Simulation summary

formula; space group; system; theory; remark; result; experimental value
YPdTl intermetallic; P6̄2m; -; PET-MAD-S 1.6 (machine-learned potential); -; atomic volume 22 Å^3/atom; volume = 21.67 Å³/atom (diffraction)
AsB₄NP₂; Pmm2; -; AFQMC; -; cohesive energy 5.073 eV/atom; -
TiCo₇ intermetallic; Fm3̄m; -; DFT-LDA; -; formation energy -0.1 eV/atom; -
Pu2SOF2; I222; -; r2SCAN meta-GGA; -; "max. atomic spin moment ms 4.452 μB; energy measured from that of the P4̄m2 ordering with an unlike-pair fraction of 33% -166.0 meV atom⁻¹"; -
V₃Fe₄ intermetallic; I4/mmm; -; DFT (PBEsol); doubtful; "unit-cell edge length a 2.877 angstrom; cell parameter along the c axis 19.62 angstrom; ρ_calc 7.692 g/cc; average nearest-neighbor distance ⟨dNN⟩ 2.445 angstrom; shortest Fe–X distance (X in the first shell) 2.439 angstrom; maximum first-shell bond length around iron 2.905 angstrom"; -
CaO₃Sb; R3̄; +1.5% shear strain between [11-20] and [0001]; HSE06 hybrid DFT; -; "average nearest-neighbor distance ⟨dNN⟩ 2.087 angstrom; shortest Ca–X distance (X in the first shell) 2.317 angstrom; maximum first-shell bond length around calcium 2.583 angstrom"; -
Ag₄GeS₆Si; Cm; at 4 GPa; TPSS; -; electron effective mass 0.25 m₀; -
lithium silver indium chloride (LiAg₂InCl₆); R3; -; r2SCAN-L; -; hole effective mass (harmonic mean over directions) 3.164 m₀; -
CGe₃Nb₂Si₂; Cmm2; -; DFT-LDA; doubtful: it includes the strain energy of another functional's geometry; formation energy 0.3 eV/atom; -
nickel gold carbide (Ni₃AuC); Pm3̄m; -; r2SCAN+rVV10; -; formation energy 0.1 eV/atom; -
MnCo2Pd9; P4/mmm; on the lattice of MnCo2Ni9; DFT (PBEsol); -; calculated bandgap energy 0.0 eV; -
hafnium tantalum telluride (Hf₂TaTe₆); C2/m; -; r2SCAN+D3(BJ); -; "ρ_calc 8.009 g/cc; average nearest-neighbor distance ⟨dNN⟩ 2.836 angstrom; unit-cell edge length a 17.84 angstrom; cell parameter along the b axis 3.858 angstrom; cell parameter along the c axis 8.291 angstrom; lattice parameter β (conventional cell) 108.7 degrees"; -